Ca3NSb (Pm-3m), +1.6% uniaxial strain along [001], other dimensions held | PET-OMAD-S (machine-learned potential) | strain energy: 2.229 meV atom⁻¹ | σ (uniaxial, tension positive): 1.974 GPa
zinc-blende ZnSe | r2SCAN+D3(BJ) | mean atomic volume: 22.4 Å^3/atom; vs lab value: volume 22.55 Å³/atom (diffraction)
MoN$_{2}$Ti (P$\bar{6}$m2) | PBEsol | E$_{form}$: -1.24 eV atom⁻¹
BaMg$_{2}$Sb$_{2}$ (P$\bar{3}$m1) | PET-OMAD-S (machine-learned potential) | B$_{0}$: 37 GPa
D022 TiAl3 (I4/mmm), at 3 GPa | PBEsol | bulk resistivity at room temperature: 9.2 μΩ cm; vs lab value: TiAl3 (I4/mmm): resistivity 20 μΩ cm (film, approximate value)
NWZr (P3m1) | WC | mean atomic volume: 13.8 Å^3/atom
zinc-blende CdSe (F-43m), +0.8% biaxial strain in the (001) plane | PET-MAD-S 1.6 (machine-learned potential) | strain energy: 0.512 meV atom⁻¹ | average in-plane stress (σ$_{xx}$ + σ$_{yy}$)/2 (tensile > 0): 0.343 GPa
Al$_{2}$As$_{3}$In (P3m1) | PBEsol (remark: without LO-TO splitting) | highest optical phonon frequency at Γ: 363 cm⁻¹
zinc-blende boron phosphide (F$\bar{4}$3m), pressurized to 6 GPa | PBEsol | unit-cell parameter a: 4.471 angstrom | ρ: 3.105 g/cc | average distance from each atom to its closest neighbor: 1.936 angstrom | shortest bond length from P to its first coordination sphere: 1.936 angstrom | longest P–X distance (X = first-shell neighbor): 1.936 angstrom | volumetric strain: -3.277 %; vs lab value: BP (sphalerite, F-43m) at ambient pressure: density 2.89 g/cm³ (300 K, pycnometry); BP (zinc blende, F-43m) at ambient pressure: a = 4.55 Å
HfTiC2 (P4/mmm) | PET-OMat-S (machine-learned potential) | mean atomic volume: 11.5 Å^3/atom
Mg3Bi2 (C2/m) | PET-OMAD-S (machine-learned potential) | mean atomic volume: 27.6 Å^3/atom
Ga2PSb (P3m1) | PBE | E$_{form}$: -0.20 eV atom⁻¹